According to PBE, BaFe2PbO6 (P4/mmm, no. 123) has a volume per atom of 12.2 Å³/atom.
At the PBE level, an isolated sheet of GeBi2Se2Te2 (remark: doubtful) shows an ionisation energy of 5.80 eV.
According to r2SCAN, praseodymium mononitride (Fm-3m, no. 225) has a net magnetic moment μ of 0.97 μ_B/atom.
At the PBE level, ZrTaCSi (R3m, no. 160) shows a lattice parameter a of 3.226 Å, a unit cell dimension c of 20.13 Å, a ρ_calc of 8.575 g/cm³ and a mean nearest-neighbour distance of 2.356 Å.
At the PBE level, ScTaC2 (R-3m, no. 166) (+1.6% (0001) biaxial strain, out-of-plane dimension fixed) shows a mean density of states in a window of roughly ±0.2 eV centred on EF of 0.150 states/eV per atom, a Fermi-surface average of vF of 5.995 10⁵ m/s, a strain energy of 9.906 meV/atom and an average in-plane normal stress (+ tensile, − compressive) of 8.860 GPa.
According to PET-OMat-S (machine-learned potential), Fe3In2 (R-3m) (+0.5% biaxial strain in the (0001) plane) has a strain energy of 0.534 meV/atom and an average in-plane normal stress (+ tensile, − compressive) of 1.043 GPa.
According to PBE, Zr2MnCoSe2 (R3m, no. 160) (remark: doubtful) has a mean density of states in a window of roughly ±0.2 eV centred on EF of 0.064 states/eV per atom.
At the LDA level, AlB3N4 (Amm2, no. 38) shows an average electron effective mass of 0.77 mₑ.
According to PBE, ScAl3N4 (Cm, no. 8) has a ⟨d⟩ from the Sc site to its 4 NNs of 2.053 Å.
At the PBEsol level, CdHfAs2O8 (I-4m2, no. 119) (ε_biax = -1.6% in the (001) plane) shows a lattice strain perpendicular to the (001) planes of 1.112 %.
According to PBEsol, MgCu2 Laves phase (5 GPa) has a lattice parameter a of 6.842 Å, a ρ_calc of 6.278 g/cm³, a mean nearest-neighbour distance of 2.558 Å, a min. Cu–1NN distance of 2.419 Å, a maximum first-shell Cu–neighbour separation r_max of 2.419 Å and a volume strain εV of -4.228 %. In the lab, MgCu2 (C15 MgCu2 type, Fd-3m) at ambient pressure shows a = 7.027 Å. In the lab, MgCu2 (Fd-3m) at ambient pressure shows a density of 5.76 g/cm³ (single crystal, 298 K).
At the optB88-vdW level, nickel thiophosphate (C2/m, no. 12) (sheared by +3.6% between the [010] and [001] axes) shows a net magnetic moment μ of 0.00 μ_B/atom.
According to PBEsol, Mg2LaNi9 (R-3m, no. 166) (remark: doubtful) has a spin polarization P close to the Fermi level of -20.68 %.
According to PBE, Al8Te3Se2S3 (P4mm, no. 99) has a ρ_calc of 3.418 g/cm³, a mean nearest-neighbour distance of 2.683 Å, a lattice parameter a of 3.393 Å, a unit cell dimension c of 36.00 Å and a mean first-shell distance at the Al site of 3.264 Å.
According to PBE, alpha-aluminum has a bulk modulus B0 of 86 GPa. Measurements on it find a bulk modulus of 72 GPa (298 K).
According to LDA, Ga2Al4As3Sb3 (Cm, no. 8) (sheared by +2.25% between the [100] and [010] axes) has a computed minimum direct band gap of 0.410 eV.
At the PBE level, Zn4GeBr4 (P-43m) shows an E_form of -0.30 eV/atom.
At the MACE-MPA-0 (machine-learned potential) level, cesium germanium triiodide (R3m, no. 160) (+1% (11-20) biaxial strain, out-of-plane dimension fixed) shows a strain energy of 0.707 meV/atom and an average in-plane normal stress (+ tensile, − compressive) of 0.236 GPa.
At the LDA level, delta′-niobium mononitride (P63/mmc, no. 194) shows a volume per atom of 10.3 Å³/atom. Measurements on it find a volume of 10.55 Å³/atom (diffraction).
According to PBE+SOC, zinc blende aluminium phosphide has an average electron effective mass of 0.33 mₑ.
According to PBEsol, NaSb (P21/c, no. 14) (ε_biax = -1.6% in the (100) plane) has a computed band gap Eg of 0.32 eV. In the lab, unstrained NaSb (P21/c) shows a band gap of 0.82 eV.
At the PBEsol level, Ba3HfSn2O9 (P4/mmm, no. 123) (uniaxially strained by -0.5% along [110]) shows a volume per atom of 14.1 Å³/atom.
At the PET-OMat-S+D3(BJ) (machine-learned potential) level, SbSeBr (Pnma) (on the lattice of SbSBr) shows a lowest zone-center optical phonon frequency (negative if imaginary) of 28.57 cm⁻¹.
At the PBE level, MoReS2Se2 (Pm) (-1.2% biaxial strain in the (001) plane) shows a mean density of states in a window of roughly ±0.4 eV centred on EF of 0.174 states/eV per atom.